Computed values

According to PET-OMAD-S (machine-learned potential), IrSi (iridium monosilicide) (No. 186) has a total-energy difference E − E_Pnma of 687.8 meV atom⁻¹.
At the PW91 level, WGePt (No. 107) (in the WGeSi lattice) shows a near-Fermi-level density of states (DOS, window half-width ≈ 0.2 eV) of 0.806 states/eV per atom and a Fermi velocity averaged over the Fermi surface of 4.367 10⁵ m/s.
According to DFT (PBEsol), a sheet of TiSnTaS6 has a near-Fermi-level density of states (DOS, window half-width ≈ 0.2 eV) of 0.195 states/eV per atom.
According to DFT (PBEsol), rutile-type silica has a mass per unit volume of 4.253 g/cm3, a ⟨d_NN⟩ of 1.763 Å, a length of lattice vector a of 4.188 Å, a unit-cell parameter c of 2.676 Å and an average distance from the Si site to its 6 nearest neighbors of 1.780 Å. Experiment gives SiO2 (P42/mnm) a density of 4.29 g/cm³ (stishovite (rutile structure), 298 K) and a = 4.179, c = 2.665 Å (powder).